Q: What does PBE+U give for BaCa$_2$Fe$_6$O$_{12}$ (space group P$\bar{6}$, hexagonal)?
A: The volume is 11.5 Å³ per atom.

As measured, unstrained NbN (P63/mmc) has a volume of 10.55 Å³/atom (diffraction).
Q: What does DFT-PBEsol give for delta′-niobium(III) nitride (space group P6$_3$/mmc, hexagonal) (uniaxially strained by +0.8% along [1$\bar{1}$00])?
A: The volume is 10.6 Å³ per atom.

Task: estimate the MACE-MPA-0 (machine-learned potential) result for VMoN2 (space group Pmm2).
Answer: volume 9.4 Å³ per atom

Task: estimate the DFT-PBEsol result for GeSb$_2$Se$_4$ (space group R$\bar{3}$m, rhombohedral).
Answer: volume 23.5 Å³ per atom

Task: estimate the vdW-DF2 result for Zr$_2$Nb$_3$C$_2$N$_3$ (space group R3m, rhombohedral).
Answer: volume 12.4 Å³ per atom

Task: estimate the DFT-PBE result for Sn3SiGe4 (space group P-43m).
Answer: volume 27.7 Å³ per atom

Q: What does rSCAN give for TiGeSi$_2$O$_8$ (space group P3m1, trigonal) (pressurized to 5 GPa)?
A: The volume is 18.7 Å³ per atom.

Task: estimate the MACE-MPA-0 (machine-learned potential) result for TiTaRuCo (space group F$\bar{4}$3m, cubic) (pressurized to 2 GPa).
Answer: volume 14.6 Å³ per atom